Calculations on Zn2Sn2SiO8 (space group C2/m) (on the lattice of Cd2Sn2SiO8) with r²SCAN yield an electron band mass of 0.28 m_e.
With GGA-PBEsol, we obtain for Hf3NbCN3 (space group Amm2) (-1% biaxial strain in the (001) plane) a volume of 11.2 Å3/atom.
In experiments on unstrained CuGaSe2 (I-42d), the volume is 21.76 Å³/atom (293 K, diffraction). Calculations on chalcopyrite CuGaSe2 (ε_biax = +0.8% in the (110) plane) with GGA-PBEsol yield a volume of 21.9 Å3/atom.
With GGA-PBEsol, we obtain for Co4NiCu (space group P-6) an elastic stiffness constant C44 of 84.98 GPa, a Poisson's ratio from the Hill-averaged bulk and shear moduli of 0.310, a longitudinal sound speed in the polycrystalline material of 6.166 km/s, a polycrystalline transverse sound velocity of 3.236 km/s and a Debye temperature ΘD from the average sound velocity of 491.3 K.
With r²SCAN, we obtain for V3MoN2 (space group P3m1, No. 156) a ρ_calc of 7.018 g cm⁻³, a mean nearest-neighbor separation of 2.009 Å, a cell parameter a of 2.901 Å, a unit-cell parameter c of 8.983 Å and a V-site bond length averaged over the 3 nearest neighbours of 1.989 Å.
Calculations on Sc3Se2S (space group Immm, No. 71) with GGA-PBEsol yield a volume of 18.9 Å3/atom.
With rVV10, we obtain for C34H26 (space group P-1, No. 2) (under 1.5 GPa) a theoretical E_gap of 1.48 eV.
Calculations on C18H12N4 (space group P-1, No. 2) (ε_biax = -1.5% in the (001) plane) with vdW-DF2 yield a theoretical smallest direct gap of 1.573 eV.
Calculations on LaNiRhSn2 (space group P4/nmm, No. 129) (ε_biax = -1.5% in the (001) plane) with PET-OMat-S (machine-learned potential) yield a strain energy of 3.103 meV/atom and an average in-plane stress (σxx + σyy)/2 (tensile > 0) of -1.641 GPa.
With GGA-PBEsol, we obtain for ZnMn2CrO6 (space group R3, No. 146) (ε_biax = +0.75% in the (0001) plane) a theoretical E_gap of 0.00 eV.
With vdW-DF-cx, we obtain for MoP2 (space group Cmc21, No. 36) ([100] axis strained uniaxially by -0.75%) a D(E) averaged from about 0.2 eV below to about 0.2 eV above EF of 0.163 states/eV per atom.
Calculations on Ge6Se5Te (space group C2/m) (-0.5% uniaxial strain along [010]) with r²SCAN yield a cell parameter a of 17.64 Å, a cell length b of 3.962 Å, a unit-cell parameter c of 8.313 Å, a ρ_calc of 5.617 g cm⁻³, a mean nearest-neighbor separation of 2.676 Å and a min. Ge–1NN distance of 2.612 Å.
In experiments on CClN (Pmmn), the volume is 21.63 Å³/atom (diffraction). Calculations on CClN (space group Pmmn) with r2SCAN+D3(BJ) yield a volume of 19.2 Å3/atom.
Calculations on Ti2FeCo9 (space group P4/mmm, No. 123) with PBEsol+SOC yield a D(E) averaged from about 0.4 eV below to about 0.4 eV above EF of 1.300 states/eV per atom, a largest atomic spin magnetic moment of 2.384 μ_B and a maximum absolute m_orb over all atomic sites of 0.066 μ_B.
With r²SCAN, we obtain for BaCaMnO4 (space group I4mm, No. 107) (remark: doubtful) an electron band mass of 0.41 m_e.
With optB88-vdW, we obtain for Zr2Te (space group Cmcm, No. 63) a D(E) averaged from about 0.2 eV below to about 0.2 eV above EF of 0.704 states/eV per atom.
Calculations on Ru2CoAl4 (space group R-3m) with HSE yield a D(E) averaged from about 0.2 eV below to about 0.2 eV above EF of 0.281 states/eV per atom, a Hill-averaged shear modulus GH of 76.59 GPa, a VRH-averaged elastic modulus E of 200.0 GPa, an elastic stiffness constant C11 of 288.0 GPa, an elastic stiffness constant C12 of 125.6 GPa and an elastic stiffness constant C13 of 105.0 GPa.
With MVS, we obtain for SnZnSe2 (space group P63mc, No. 186) a mh* (harmonic average over directions) of 0.399 m_e.
With HSE, we obtain for V3IrN (space group Pm-3m, No. 221) a volume of 11.5 Å3/atom.
With N12, we obtain for HfZrSe2Te2 (space group P-3m1, No. 164) (ε_biax = -0.5% in the (0001) plane) a D(E) averaged from about 0.4 eV below to about 0.4 eV above EF of 0.264 states/eV per atom.
With r²SCAN, we obtain for Si7GeSn6 (space group Imm2, No. 44) (under 4 GPa) a largest Ge–ligand distance in the first coordination shell of 2.573 Å and a volumetric change of -5.239 %.
Calculations on HgGaSbSe (space group R3m, No. 160) with GGA-PBEsol yield an elastic stiffness constant C44 of 20.56 GPa, a Poisson's ratio from the Hill-averaged bulk and shear moduli of 0.303, a longitudinal sound speed in the polycrystalline material of 3.450 km/s, a polycrystalline transverse sound velocity of 1.834 km/s and a Debye temperature ΘD from the average sound velocity of 199.3 K.
Calculations on Hf2Ti2SSe7 (space group P3m1, No. 156) with vdW-DF3-opt2 yield a D(E) averaged from about 0.4 eV below to about 0.4 eV above EF of 0.283 states/eV per atom.
In the lab, CO2 (solid, Pa-3) at ambient pressure shows a refractive index of 1.41 (at 589 nm). Calculations on CO2 (space group R-3m, No. 166) (under 1.5 GPa) with DD-PBE0 (remark: doubtful: the result may have an error that comes from the set-up or the analysis) yield a strong optical absorption onset E_onset at 10 μm⁻¹ of 13.38 eV, an optical reflectivity at a wavelength of 589 nm of 3.315 %, an index of refraction at 589 nm of 1.445 and an index of refraction at 193 nm of 1.501.